{"compound": "cadmium zinc telluride CdZnTe2", "space_group": "P-4m2, tetragonal", "method": "LDA", "remark": "without LO-TO splitting", "highest optical phonon frequency at Γ [1/cm]": 184}
{"compound": "titanium indium phosphide TiInP2", "space_group": "P4/mmm, tetragonal", "method": "rVV10", "remark": "without LO-TO splitting", "highest optical phonon frequency at Γ [1/cm]": 287}
{"compound": "tantalum vanadium oxide Ta3VO8", "space_group": "P2/m, monoclinic", "method": "CHGNet 0.3.0 (machine-learned potential)", "remark": "without LO-TO splitting", "highest optical phonon frequency at Γ [1/cm]": 731}
{"compound": "hafnium silicide HfSi", "space_group": "Cmmm, orthorhombic", "method": "PBEsol", "remark": "without LO-TO splitting", "highest optical phonon frequency at Γ [1/cm]": 318}
{"compound": "Zn2SeTe", "space_group": "P3m1", "method": "MACE-MPA-0 (machine-learned potential)", "remark": "without LO-TO splitting", "highest optical phonon frequency at Γ [1/cm]": 190}
{"compound": "tungsten oxide WO3", "space_group": "Pm-3m, cubic", "method": "r2SCAN", "remark": "without LO-TO splitting", "highest optical phonon frequency at Γ [1/cm]": 566}
{"compound": "intermetallic CoAu2Cu", "space_group": "C2/m, monoclinic", "method": "EAM (force field)", "remark": "without LO-TO splitting", "highest optical phonon frequency at Γ [1/cm]": 208}
{"compound": "cubic Ag2O", "method": "r2SCAN", "remark": "without LO-TO splitting", "highest optical phonon frequency at Γ [1/cm]": 551, "expt.": "highest zone-centre phonon 540 cm⁻¹ (powder, 300 K, far-infrared absorption)"}
{"compound": "indium gallium aluminum nitride InGa4AlN6", "space_group": "P3m1, trigonal", "method": "GFN1-xTB (tight binding)", "remark": "without LO-TO splitting", "highest optical phonon frequency at Γ [1/cm]": 529}
{"compound": "orthorhombic tridymite (SiO2)", "space_group": "C222_1, orthorhombic", "method": "SevenNet-l3i5+D3(BJ) (machine-learned potential)", "remark": "without LO-TO splitting", "highest optical phonon frequency at Γ [1/cm]": 1217, "expt.": "SiO2 (rutile (stishovite), P42/mnm): highest zone-centre phonon 967 cm⁻¹ (Raman scattering)"}
{"compound": "α-NiS", "system": "+3.6% [11-20]/[1-100] shear strain", "method": "r2SCAN", "remark": "without LO-TO splitting", "highest optical phonon frequency at Γ [1/cm]": 297, "expt.": "unstrained NiS (R3m): highest zone-centre phonon 370 cm⁻¹ (Raman)"}
{"compound": "wurtzite SiGe", "system": "+2% uniaxial deformation along [1-100], cell otherwise fixed", "method": "PET-MAD-S 1.6 (machine-learned potential)", "remark": "without LO-TO splitting", "highest optical phonon frequency at Γ [1/cm]": 406, "expt.": "Si0.5Ge0.5 (diamond-type random alloy, Fd-3m): highest zone-centre phonon 490 cm⁻¹ (film, 300 K, Raman scattering)"}